Task: estimate the r2SCAN+rVV10 result for anti-La2O3-type Mg₃N₂.
Answer: volume 11 Å3/atom

Task: estimate the r2SCAN+D4 result for orthorhombic O (Fmmm).
Answer: net magnetic moment μ 0.0 μB per atom

Task: estimate the r2SCAN+U result for rhombohedral WCrF₆ (R3).
Answer: volume 14 Å3/atom

Task: estimate the DFT (r2SCAN) result for tetragonal Ga₄Zn₂Au₃Co₃ (P4/mmm).
Answer: volume 14 Å3/atom

Q: What does DFT (r2SCAN) give for monoclinic CuK₇F₉ (C2/m)?
A: The calculated density is 2.76 g cm⁻³ and the cohesive energy (E_coh) is 3.79 eV atom⁻¹.

Task: estimate the DFT (PBE) result for tetragonal BiBa₂O (I4/mcm).
Answer: volume 34 Å3/atom

Task: estimate the r2SCAN+U result for tetragonal UCuBa₂O₆ (I4/mmm).
Answer: formation energy -2.8 eV atom⁻¹

Task: estimate the DFT (r2SCAN) result for rhombohedral Ga₃Ni₄MnLi₂ (R3m).
Answer: incompressibility 122 GPa

Task: estimate the QSGW result for orthorhombic SnO (Pca2₁).
Answer: QSGW direct band gap 4.00 eV
Experimentally, SnO (P4/nmm) has a smallest direct gap of 2.27 eV.

Task: estimate the DFT (PBEsol) result for orthorhombic SnCoY (Pnma).
Answer: calculated density 7.57 g cm⁻³ and DOS at EF 0.76 per eV per atom

Q: What does DFT (PBE) give for tetragonal CrSrF₄ (I4/mcm)?
A: The maximum local moment m_max is 3.00 μ_B, the magnetization is 0.00 T and the FM stabilisation energy against the most favourable competing order is -4 meV per magnetic atom.

Task: estimate the DFT (r2SCAN) result for MnRuIrGa (F-43m).
Answer: magnetization μ_0M (r2SCAN) 0.00 T

Q: What does r2SCAN+U give for orthorhombic InFe₄BaO₇ (Imm2)?
A: The net magnetic moment μ is 0.0 μB per atom.

Q: What does DFT (r2SCAN) give for Co3Rh4Cd (P4/mmm)?
A: The volume is 14 Å3/atom.

Q: What does DFT (r2SCAN) give for tetragonal AlNi₄As₂ (P4₂/mnm)?
A: The volume is 13 Å3/atom.

Task: estimate the DFT (r2SCAN) result for RaAg2GeS4 (I-42m).
Answer: calculated density 5.45 g cm⁻³, E_hull (compound itself excluded from the hull) -28 meV atom⁻¹ and cohesive energy (E_coh) 3.77 eV atom⁻¹

Task: estimate the r2SCANh result for monoclinic NaSbSe₂ (Pc).
Answer: volume 28 Å3/atom

Task: estimate the DFT (PBE) result for rhombohedral GdKTe₂ (R3̄m).
Answer: maximum local moment m_max 6.92 μ_B, magnetization 0.00 T and FM stabilisation energy against the most favourable competing order -5 meV per magnetic atom

Task: estimate the DFT (r2SCAN) result for cubic CeAgCs₂Br₆ (Fm3̄m).
Answer: net magnetic moment μ 0.1 μB per atom

Task: estimate the hybrid DFT (HSE06) result for orthorhombic TaKN₂ (P2₁2₁2₁).
Answer: calculated minimum direct band gap 3.47 eV
In the lab, TaKN2 (Pbca) shows a band gap of 2.5 eV (powder, diffuse reflectance).

Q: What does r2SCAN+U give for orthorhombic Sn₂PdFeO₆ (Cmmm)?
A: The calculated bandgap is 0.6 eV.

Task: estimate the r2SCANh result for tetragonal GaCd₂CuSe₄ (I4̄2m).
Answer: volume 25 Å3/atom

Q: What does DFT (r2SCAN) give for monoclinic AuNaSe₂ (P2₁/c)?
A: The r2SCAN high-frequency relative permittivity is 8.75.

Task: estimate the DFT (r2SCAN) result for Cs2InSbBr6 (Fm-3m).
Answer: calculated bandgap 0.3 eV